W₂TeO₉ (Cmmm, orthorhombic), under +4.5% shear between [100] and [001]; HSE06@PBE; calculated band gap 2.21 eV
MgO₂ (P4₂/mnm, tetragonal); RPBE; calculated band gap 0.00 eV; vs experimental value: MgO2 (Pa-3): optical gap = 4.41 eV (nanostructure, UV-Vis absorption)
SnSi₃O₈ (Cmmm, orthorhombic); LAK; calculated band gap 4.54 eV
MoSe₂, two-dimensional structure; PBEsol; calculated band gap 1.59 eV
GaInAs₂ (P3m1, trigonal), +0.75% isotropic strain within the (112̄0) plane; HSE06; calculated band gap 0.30 eV; vs experimental value: unstrained Ga0.5In0.5As (alloy, F-43m): band gap = 0.75 eV
Mo4SSe6Te (Pm); GLLB-SC; calculated band gap 0.97 eV
Al₂PAs (P3m1, trigonal); HSE06@PBE; calculated band gap 2.31 eV
alpha-BeCl₂ (Ibam, orthorhombic), -1% isotropic strain within the (100) plane; r2SCAN+D3(BJ); calculated band gap 7.03 eV